Calculated properties

HSE06's gap, shifted by Allen-Heine-Cardona theory (r²SCAN) and a learned potential's expansion (of a structure that only it relaxed) predicts that AgAlTe2 (space group I-42d) has an E_g (300 K, r2SCAN phonons) of 1.95 eV.

DFT-r2SCAN gives monoclinic BaLa2Ga2As4 (space group Pc) a ΔH_f of -1.25 eV atom⁻¹.

DFT-r2SCAN predicts that KNaRuO4 (space group Pna21) has a cell volume per atom of 14.2 Å³/atom.

r²SCAN+rVV10 gives LiBeSbO4 (space group Pnma) a B_0 of 153 GPa.

DFT-r2SCAN predicts that orthorhombic Y12Fe2Ni2GaPb (space group Immm) has a ΔH_f of -0.27 eV atom⁻¹.

r²SCAN+U predicts that rhombohedral FeCr3O6 (space group R3) has a ρ of 5.19 g/cm³ and a formation energy with respect to competing phases of 10 meV per atom.

r²SCAN+rVV10 gives orthorhombic GaGe2Sb (space group Pmma) a net magnetic moment μ of 0.00 μB per atom.

DFT-r2SCAN gives perovskite CaSnO3 a ρ of 5.55 g/cm³, a formation energy with respect to competing phases of -24 meV per atom and a cohesive energy (E_coh) of 5.27 eV atom⁻¹. In experiments on it, the density is 5.572 g/cm³ (perovskite type, X-ray cell volume).

DFT-r2SCAN gives orthorhombic Sc2AlN3 (space group Pmn21) (nonmagnetic calculation) a ρ of 3.98 g/cm³ and a cohesive energy (E_coh) of 6.29 eV atom⁻¹.

DFT-r2SCAN predicts that orthorhombic SrAlO2F (space group Pnma) has a ΔH_f of -3.55 eV atom⁻¹.

DFT-r2SCAN gives Zr2Nb3Sn3 (space group I4/m) a shear modulus of 61 GPa and an E of 160 GPa.

r²SCAN+U+rVV10 predicts that orthorhombic CuSiO3 (space group Pmma) has a cell volume per atom of 11.2 Å³/atom. Experiment gives CuSiO3 (R-3) a volume of 15.50 Å³/atom (diffraction).